Calculated properties

According to PET-MAD-S 1.6 (machine-learned potential), K1 Na2 Sb1 in #225 has a V/N of 28.4 Å³ per atom.
According to DFT (LDA), fluorite CaF2 (-1% biaxial strain in the (111) plane) has a calculated smallest direct gap of 7.372 eV. In experiments on unstrained CaF2 (fluorite, Fm-3m), the smallest direct gap is 11.7 eV (single crystal, Γ15-Γ1 interband transition, above exciton peak, reflection spectra).
At the DFT (PBEsol) level, ordered Sc0.5Al0.5N in #123 (-0.5% uniaxial strain along [110]) shows a Voigt-Reuss-Hill Poisson ratio ν_VRH of 0.190, a longitudinal sound velocity vl (polycrystalline) of 10.57 km s⁻¹, a polycrystalline transverse sound velocity of 6.544 km s⁻¹ and an elastic Debye temperature θD of 1001 K.
At the DFT (PBEsol) level, wurtzite ZnO in P63mc (+2.4% biaxial strain in the (0001) plane) shows an orientationally averaged effective hole mass (harmonic average) of 0.379 m_e, a strain-induced change in total energy of 8.727 meV per atom and an average in-plane stress (tensile positive) of 4.931 GPa. In the lab, unstrained ZnO (wurtzite, P63mc) shows a hole mass of 0.59 m_e.
According to DFT (PBEsol), As1 Cs1 Sn1 in #186 has an elastic tensor component C13 of 15.93 GPa, an elastic tensor component C33 of 44.52 GPa, an elastic tensor component C44 of 17.88 GPa, a Voigt-Reuss-Hill Poisson ratio ν_VRH of 0.250, a longitudinal sound velocity vl (polycrystalline) of 3.045 km s⁻¹ and a polycrystalline transverse sound velocity of 1.757 km s⁻¹.
At the DFT (PBE) level, Mg2 Si1 in #225 shows a calculated band gap of 0.26 eV. In the lab, it shows a band gap of 0.77 eV (antifluorite, 0 K, indirect).
At the EAM (force field) level, gamma-TiAl in #123 (+3% biaxial strain in the (001) plane, other dimensions held) (remark: without LO-TO splitting) shows a highest optical phonon frequency at Γ of 358 cm⁻¹.
At the DFT (LDA) level, InAlN2 in R-3m shows a V/N of 10.2 Å³ per atom.
According to r2SCAN+rVV10, hcp Lu has a density of states N(E) averaged over approximately EF ± 0.2 eV of 1.639 states/eV per atom and an average band velocity magnitude at EF of 3.071 10⁵ m/s.
According to rev-vdW-DF2, ordered GeS0.5Te0.5 in #160 (+0.75% biaxial strain in the (0001) plane) has an ε⊥ (normal to the (0001) plane) of -0.903 %.
At the DFT (PBE) level, fcc Ir shows a V/N of 14.4 Å³ per atom. In the lab, it shows a volume of 14.15 Å³/atom (diffraction).
At the DFT (PBEsol) level, Ge1 Hf1 Ru2 in #123 shows a formation energy per atom of -0.54 eV per atom.
According to DFT (r2SCAN), C2 Mo1 Ta3 in #156 has a formation energy per atom of -0.59 eV per atom.
According to MACE-MPA-0+D3(BJ) (machine-learned potential), rock-salt CaSe (+2% uniaxial strain along [001]) has a strain-induced change in total energy of 3.423 meV per atom and a tension-positive uniaxial stress of 2.061 GPa.
At the PET-OMAD-S (machine-learned potential) level, rock-salt SrSe in Fm-3m (remark: without LO-TO splitting) shows a highest optical phonon frequency at Γ of 135 cm⁻¹. As measured, SrSe (Fm-3m) has a zone-centre TO phonon of 141 cm⁻¹.
At the DFT (PBEsol) level, P1 W1 in #187 shows an electron-phonon resistivity at 300 K of 9.7 uOhm cm. Experiment gives P1 W1 (orthorhombic MnP-type (B31), Pnma) a resistivity of 40 μΩ cm (single crystal, 295 K, four-probe resistivity).
According to MACE-MPA-0+D3(BJ) (machine-learned potential), rutile SnO2 in #136 has a V/N of 12.3 Å³ per atom. In the lab, SnO2 (P42/mnm) shows a volume of 11.92 Å³/atom (diffraction).
According to DFT (r2SCAN), Al1 Ge1 Li1 in #109 has a density of states N(E) averaged over approximately EF ± 0.2 eV of 0.304 states/eV per atom.
At the GW (G₀W₀@PBE) level, Al1 B2 N2 P1 in #119 (+2.4% biaxial strain in the (001) plane) shows a calculated band gap of 2.07 eV.
At the DFT (LDA) level, hcp Sc in #194 shows a V/N of 22.5 Å³ per atom. Experimentally, it has a volume of 24.97 Å³/atom (diffraction).
At the DFT (PBEsol) level, Hf2 Ni1 in #140 shows a density of states N(E) averaged over approximately EF ± 0.2 eV of 0.978 states/eV per atom, an unscreened plasma energy averaged over polarisation directions of 2.319 eV, a Drude ħω_p (ab-plane component) of 2.278 eV, a free-carrier plasma energy in the c direction of 2.398 eV, a (ρλ)_avg over directions of 20.05 10⁻¹⁶ Ω m² and a ρλ perpendicular to the c-axis of 20.11 10⁻¹⁶ Ω m².
At the DFT (PBEsol) level, CuAu-ordered GaP0.5As0.5 in #115 shows a calculated band gap of 1.04 eV. Measurements on GaP0.5As0.5 (alloy, F-43m) find a band gap of 2.0 eV (300 K).
At the DFT (r2SCAN) level, ZrSiC2 in R3m shows a lattice parameter a of 3.309 Å, a length of lattice vector c of 16.90 Å, a mass per unit volume of 4.456 g/cm^3 and a mean nearest-neighbor separation of 1.973 Å.
At the DFT (PBEsol) level, cubic LiI (-2% uniaxial strain along [001]) shows a frequency of the lowest Γ-point optical mode (negative values denote imaginary frequencies) of 150.5 cm⁻¹.